Formula	Space group	Method	G [GPa]	Elastic modulus [GPa]	measured
C15 CaNi2	Fd-3m	DFT-r2SCAN	45	117	-
GdLiMg5O12Sr5	P-1	DFT-r2SCAN	68	169	-
SnTe (tin(II) telluride)	Pnma	DFT-r2SCAN	12	31	SnTe (Fm-3m): shear modulus 20.8 GPa (isotropic average of measured elastic constants), Young's modulus 51.2 GPa (ultrasonic pulse echo)
Ag3Al3Hg2Te8	P-4	r²SCAN+rVV10	16	42	-
Sc2Hf3	Cmcm	DFT-PBEsol	51	128	-
Al4Cu3LaO12	Im-3	DFT-r2SCAN	146	361	-
CoNaNi2O4	P21/m	r²SCAN+U+rVV10	109	272	-
Al2LiRh	Cmme	DFT-PBEsol	77	191	-
ordered Cd0.25Zn0.75Se	I-42m	r²SCAN+rVV10	25	66	-
Ge2NiPSZr2	P4/nmm	DFT-r2SCAN	92	227	-
orthorhombic nickel germanide	-	DFT-r2SCAN	71	184	-
RhSc2Y	Pnma	DFT-r2SCAN	19	51	-
CNbTa	Pnma	DFT-r2SCAN	139	352	-
CuNi4O5	Pnnm	r²SCAN+U	94	243	-
Ag3As3I2Sr4	R3m	DFT-PBEsol	15	38	-
AsInSe3	P21/m	r²SCAN+rVV10	19	49	-